Simulation summary

Hf₅C₂N₃ (C2/m, No. 12), -1.5% (001) biaxial strain
functional: DFT (PBE)
unit-cell parameter a: 10.59 Å
lattice parameter b: 3.193 Å
c: 7.970 Å
crystal density: 13.53 g/cc
average nearest-neighbor distance: 2.256 Å
minimum distance from C to its nearest neighbors: 2.246 Å

ordered HfS₀.₅Se₁.₅ (P3̄m1, No. 164), +1% (0001) biaxial strain
functional: PBE+D3(BJ)
unit-cell parameter a: 3.722 Å
c: 23.91 Å
crystal density: 7.247 g/cc
average nearest-neighbor distance: 2.630 Å
minimum distance from Hf to its nearest neighbors: 2.548 Å
d_max from Hf to its first coordination shell: 2.682 Å

NaMgNdHg (F4̄3m, No. 216)
functional: DFT (PBEsol)
remark: not the ground state
unit-cell parameter a: 7.474 Å
crystal density: 6.238 g/cc
average nearest-neighbor distance: 3.236 Å
minimum distance from Nd to its nearest neighbors: 3.236 Å
d_max from Nd to its first coordination shell: 3.236 Å

PbSnBi₂ (R3m, No. 160)
functional: DFT (LDA)
unit-cell parameter a: 4.280 Å
c: 23.50 Å
crystal density: 9.943 g/cc
average nearest-neighbor distance: 3.124 Å
minimum distance from Bi to its nearest neighbors: 3.108 Å
d_max from Bi to its first coordination shell: 3.223 Å

ordered InTe₀.₅S₀.₅ (Ama2, No. 40)
functional: DFT (LDA)
unit-cell parameter a: 6.707 Å
lattice parameter b: 11.36 Å
c: 11.21 Å
crystal density: 6.052 g/cc
average nearest-neighbor distance: 2.752 Å
minimum distance from In to its nearest neighbors: 2.479 Å

NbMo₃S₇Se (P3m1, No. 156)
functional: PBE+D3(BJ)
unit-cell parameter a: 3.201 Å
c: 24.13 Å
crystal density: 5.304 g/cc
average nearest-neighbor distance: 2.426 Å
minimum distance from Nb to its nearest neighbors: 2.443 Å
d_max from Nb to its first coordination shell: 2.445 Å

hexagonal caesium magnesium chloride, -0.5% (0001) biaxial strain
functional: DFT (PBE)
unit-cell parameter a: 7.410 Å
c: 6.264 Å
crystal density: 2.939 g/cc
average nearest-neighbor distance: 2.756 Å
minimum distance from Mg to its nearest neighbors: 2.518 Å
d_max from Mg to its first coordination shell: 2.518 Å
experimental value: unstrained CsMgCl3 (P63/mmc): a = 7.269, c = 6.187 Å; unstrained CsMgCl3 (hexagonal, CsNiCl3 type, P63/mmc): density = 3.09 g/cm³ (single crystal, X-ray density)

Si4GeSn3 (Cm)
functional: DFT (r2SCAN)
unit-cell parameter a: 8.340 Å
lattice parameter b: 8.275 Å
c: 5.918 Å
crystal density: 4.400 g/cc
average nearest-neighbor distance: 2.486 Å
β angle of the conventional unit cell: 90.16 deg

Li4NbO4 (I4/m), +3% biaxial strain in the (001) plane
functional: DFT (PBEsol)
unit-cell parameter a: 7.863 Å
c: 3.185 Å
crystal density: 3.115 g/cc
average nearest-neighbor distance: 1.949 Å
minimum distance from O to its nearest neighbors: 1.945 Å
d_max from O to its first coordination shell: 2.058 Å

CoCu₃Al₃ (Imm2, No. 44), +0.75% (100) biaxial strain
functional: DFT (PBEsol)
unit-cell parameter a: 2.757 Å
lattice parameter b: 3.446 Å
c: 18.34 Å
crystal density: 6.299 g/cc
average nearest-neighbor distance: 2.484 Å
minimum distance from Co to its nearest neighbors: 2.415 Å

CuMnSb (I4̄m2, No. 119), -2% (001) biaxial strain
functional: DFT (PBE)
unit-cell parameter a: 4.234 Å
c: 6.216 Å
crystal density: 7.159 g/cc
average nearest-neighbor distance: 2.626 Å
minimum distance from Sb to its nearest neighbors: 2.626 Å
d_max from Sb to its first coordination shell: 2.626 Å

tetragonal hafnium dioxide, +1% (001) biaxial strain
functional: DFT (PBEsol)
unit-cell parameter a: 3.588 Å
c: 5.111 Å
crystal density: 10.63 g/cc
average nearest-neighbor distance: 2.067 Å
minimum distance from O to its nearest neighbors: 2.067 Å
d_max from O to its first coordination shell: 2.067 Å
experimental value: unstrained HfO2 (phase not stated): density = 10.108 g/cm³ (X-ray diffraction)

2H-SiC (P63mc)
functional: DFT (PBEsol)
unit-cell parameter a: 3.078 Å
c: 5.051 Å
crystal density: 3.214 g/cc
average nearest-neighbor distance: 1.884 Å
minimum distance from Si to its nearest neighbors: 1.884 Å
d_max from Si to its first coordination shell: 1.898 Å
experimental value: a = 3.079, c = 5.053 Å (2H wurtzite, single crystal, X-ray diffraction), density = 3.2 g/cm³ (2H wurtzite, single crystal, X-ray density, X-ray diffraction)

FeMoAs₂ (Pmn2₁, No. 31)
functional: DFT (PBE)
unit-cell parameter a: 3.348 Å
lattice parameter b: 5.810 Å
c: 6.343 Å
crystal density: 8.120 g/cc
average nearest-neighbor distance: 2.465 Å
minimum distance from Mo to its nearest neighbors: 2.458 Å

epsilon-dititanium nitride (P4₂/mnm, No. 136)
functional: DFT (PBEsol)
unit-cell parameter a: 4.904 Å
c: 3.004 Å
crystal density: 5.046 g/cc
average nearest-neighbor distance: 2.058 Å
experimental value: a = 4.945, c = 3.034 Å (rutile), density = 4.91 g/cm³ (X-ray density)

Mo2Sn3S10 (C2/m), +1.2% uniaxial strain along [010]
functional: rev-vdW-DF2
unit-cell parameter a: 22.19 Å
lattice parameter b: 3.520 Å
c: 8.357 Å
crystal density: 4.537 g/cc
average nearest-neighbor distance: 2.507 Å
minimum distance from Sn to its nearest neighbors: 2.538 Å

tetradymite-type Sb2SeTe2 (R-3m), +1% biaxial strain in the (0001) plane
functional: PBE+D3(BJ)
unit-cell parameter a: 4.230 Å
c: 28.98 Å
crystal density: 6.409 g/cc
average nearest-neighbor distance: 2.996 Å
minimum distance from Sb to its nearest neighbors: 2.995 Å
d_max from Sb to its first coordination shell: 3.003 Å
experimental value: unstrained Sb2SeTe2 (R-3m): a = 4.188, c = 29.937 Å (302 K, diffraction)

manganous oxide (MnO) (R3̄m, No. 166), -0.5% (0001) biaxial strain
functional: DFT (PBEsol)
unit-cell parameter a: 3.130 Å
c: 7.327 Å
crystal density: 5.685 g/cc
average nearest-neighbor distance: 2.181 Å
minimum distance from O to its nearest neighbors: 2.181 Å
d_max from O to its first coordination shell: 2.181 Å
experimental value: unstrained MnO (NaCl type, rhombohedrally distorted, R-3m): a = 4.45 Å; unstrained MnO (manganosite, Fm-3m): density = 5.46 g/cm³

YMn₄Co₃O₁₂ (Im3̄, No. 204)
functional: PBE+U
unit-cell parameter a: 7.430 Å

lonsdaleite elemental silicon, uniaxial strain ∥ [11̄00]: +0.5%
functional: DFT (PBEsol)
unit-cell parameter a: 3.839 Å
c: 6.322 Å
crystal density: 2.319 g/cc
average nearest-neighbor distance: 2.350 Å
minimum distance from Si to its nearest neighbors: 2.350 Å
d_max from Si to its first coordination shell: 2.367 Å
experimental value: unstrained Si (Fd-3m): density = 2.33 g/cm³ (bulk); unstrained Si (Si(IV), hexagonal hP4, P63/mmc): a = 3.8, c = 6.28 Å (293 K, metastable phase)

TiOsP (P-62m)
functional: DFT (PBEsol)
unit-cell parameter a: 6.217 Å
c: 3.680 Å
crystal density: 10.88 g/cc
average nearest-neighbor distance: 2.445 Å
experimental value: a = 6.285, c = 3.625 Å (powder X-ray diffraction)

FeAs₄ (C2/c, No. 15)
functional: DFT (PBEsol)
unit-cell parameter a: 5.468 Å
lattice parameter b: 11.05 Å
c: 11.84 Å
crystal density: 6.609 g/cc
average nearest-neighbor distance: 2.321 Å
β angle of the conventional unit cell: 91.94 deg

WTi₃Si₄ (Pmm2, No. 25), uniaxial strain ∥ [001]: -1.5%
functional: DFT (PBE)
unit-cell parameter a: 3.025 Å
lattice parameter b: 8.168 Å
c: 4.807 Å
crystal density: 6.149 g/cc
average nearest-neighbor distance: 2.628 Å
minimum distance from Ti to its nearest neighbors: 2.620 Å

Al₃PAs₂ (I4̄m2, No. 119), uniaxial strain ∥ [001]: +2.4%
functional: DFT (PBE)
unit-cell parameter a: 3.971 Å
c: 17.35 Å
crystal density: 3.177 g/cc
average nearest-neighbor distance: 2.447 Å
minimum distance from P to its nearest neighbors: 2.416 Å
d_max from P to its first coordination shell: 2.416 Å

YTaBr₇Cl (P1, No. 1), +1.2% (100) biaxial strain
functional: PBE+D3(BJ)
unit-cell parameter a: 6.483 Å
lattice parameter b: 6.627 Å
c: 7.873 Å
crystal density: 4.413 g/cc
average nearest-neighbor distance: 2.537 Å
minimum distance from Cl to its nearest neighbors: 2.404 Å

Ga₂B₂N₃P (P3m1, No. 156)
functional: PBE+D3(BJ)
unit-cell parameter a: 2.631 Å
c: 15.39 Å
crystal density: 4.211 g/cc
average nearest-neighbor distance: 1.886 Å

ordered Hg₀.₆Zn₀.₄Se₀.₂Te₀.₈ (R3m, No. 160)
functional: DFT (PBEsol)
unit-cell parameter a: 4.420 Å
c: 54.38 Å
crystal density: 7.157 g/cc
average nearest-neighbor distance: 2.675 Å
minimum distance from Te to its nearest neighbors: 2.619 Å
d_max from Te to its first coordination shell: 2.790 Å

WTiO₄ (I4̄m2, No. 119), +3% (001) biaxial strain
functional: DFT (r2SCAN)
unit-cell parameter a: 4.028 Å
c: 8.547 Å
crystal density: 7.081 g/cc
average nearest-neighbor distance: 2.016 Å
minimum distance from Ti to its nearest neighbors: 2.018 Å
d_max from Ti to its first coordination shell: 2.067 Å

Ta₃MoO₆ (R3, No. 146)
functional: DFT (PBEsol)
unit-cell parameter a: 4.825 Å
c: 16.57 Å
crystal density: 10.95 g/cc
average nearest-neighbor distance: 2.088 Å
minimum distance from Mo to its nearest neighbors: 2.113 Å
d_max from Mo to its first coordination shell: 2.147 Å

HfNb₂N₃ (P4/mmm, No. 123), external pressure of 4.5 GPa
functional: DFT (r2SCAN)
unit-cell parameter a: 3.124 Å
c: 13.34 Å
crystal density: 10.37 g/cc
average nearest-neighbor distance: 2.188 Å
minimum distance from Hf to its nearest neighbors: 2.196 Å
d_max from Hf to its first coordination shell: 2.229 Å

ordered Si₀.₅Ge₀.₂₅Sn₀.₂₅ (R3m, No. 160)
functional: DFT (PBE)
unit-cell parameter a: 4.114 Å
c: 20.34 Å
crystal density: 4.135 g/cc
average nearest-neighbor distance: 2.475 Å
minimum distance from Ge to its nearest neighbors: 2.416 Å
d_max from Ge to its first coordination shell: 2.593 Å

ordered Hf₀.₅Ti₀.₅N (P4/mmm, No. 123), uniaxial strain ∥ [110]: +1.6%
functional: DFT (PBEsol)
unit-cell parameter a: 3.115 Å
c: 4.356 Å
crystal density: 9.994 g/cc
average nearest-neighbor distance: 2.178 Å
minimum distance from N to its nearest neighbors: 2.178 Å
d_max from N to its first coordination shell: 2.223 Å